First-principles data

| formula | symmetry | functional | result | observed |
|---|---|---|---|---|
| MgAl2Se4 | I-4 | HSEsol | atomic volume 25.1 Å^3/atom | - |
| Hg4O2BrF | P-1 | r²SCAN+D4 | atomic volume 19.9 Å^3/atom | - |
| ScZr2H5 | P3m1 | DFT (r2SCAN) | calculated VBM–CBM gap 0.00 eV | - |
| rhombohedral chromium sesquiselenide | - | DFT (PBE) | E_f -0.53 eV/atom | Cr2Se3 (γ): formation enthalpy -246.7 kJ/mol (298.15 K, from Gibbs energy at 453 K and calorimetric entropies, electrochemical cell) |
| Be3O2F2 | P-4m2 | r²SCAN+rVV10 | net spin moment 0.00 μB per atom | - |
| SiC | Aem2 | DFT (PBE) | atomic volume 11.2 Å^3/atom | SiC (27-layer polytype, R3m): volume 10.34 Å³/atom (diffraction) |
| Ag2BiO3 | Pnn2 | DFT (r2SCAN) | E_f -0.64 eV/atom | - |
| K2TlBiCl6 | Pc | r²SCAN+rVV10 | energy above the convex hull of competing phases 29 meV per atom | - |
| Zr4P3 | R-3m | r²SCAN+rVV10 | E_f -1.26 eV/atom | - |
| tetragonal Rb2KInF6 | - | hybrid DFT (HSE06) | E_f -2.85 eV/atom | - |
| BaCuP | P6_3/mmc | DFT (r2SCAN) | atomic volume 23.3 Å^3/atom | - |
| RbMg2Se2Br | Imm2 | r²SCANh | E_f -1.59 eV/atom | - |